Simulation summary

Formula; Space group; Case; Functional; Remark; Result; experimental value
AlB2; -; (11-20) slab, thickness ≈ 8 Å, W substituted for the outermost Al; DFT-PBEsol; -; density of states within about 0.2 eV of the Fermi level 0.237 states/eV per atom; -
CuNi; C2/m; (001) surface plane, 12.6 Å thick; DFT (LDA); -; density of states within about 0.2 eV of the Fermi level 1.153 states/eV per atom; -
Ag4Al; R-3m; (10-11) surface plane, 5.0 Å thick; DFT (r2SCAN); -; work function 4.3 eV; -
HfTa2C3; P-3m1; -; DFT-PBE; -; "density of states within about 0.2 eV of the Fermi level 0.269 states/eV per atom; shear modulus (Hill average) 214.8 GPa; Young's modulus (Hill average) 519.1 GPa; elastic constant C11 569.8 GPa; elastic constant C12 142.3 GPa; elastic constant C13 175.8 GPa"; -
C2Ge3Si3; P3m1; v_{C}^× (next to 1 Ge and 3 Si), 32-atom host supercell, chemical potentials taken from the elemental phases; PET-OMat-S (machine-learned potential); -; formation energy -1.9 eV; -
In4NSb3; P-4m2; Cd_{In} (next to 2 N), 25% Cd-doped; revPBE; -; density of states within about 0.4 eV of the Fermi level 0.257 states/eV per atom; -
L11 CuPt; -; (10-10) surface plane, 3.9 Å thick; DFT-PBE; -; surface energy 1.7 J/m2; -
D022 Ni3V; I4/mmm; (100) surface plane, 8.7 Å thick; DFT-PBE; doubtful: it includes the strain energy of another functional's geometry; surface energy 2.7 J/m2; -
Hf2S3Se; Cm; -; DFT (LDA); doubtful: it includes the strain energy of another functional's geometry; formation energy -1.7 eV/atom; -
ZrSiGeO6; P2; -; MACE-MPA-0 (machine-learned potential); -; highest zone-centre vibration of the computed cell 978.5 cm⁻¹; -
Al2GaN3; Cmc2_1; v_{N}^× (site 2 of 3), supercell size: 48 atoms; HSE06@PBE; -; "theoretical widest gap near the Fermi level 2.717 eV; theoretical gap between filled and empty levels 0.950 eV; net spin moment of the cell 1 μB; largest spin moment on one atom 0.134 μB"; Al2GaN3 (alloy, P63mc): band gap 4.87 eV (film, optical transmittance and reflectance)
Al2B3N4P; Cm; v_{N}^× (next to 2 B), 30-atom host supercell, chemical potentials taken from the elemental phases; SevenNet-0 (machine-learned potential); -; formation energy 3.8 eV; -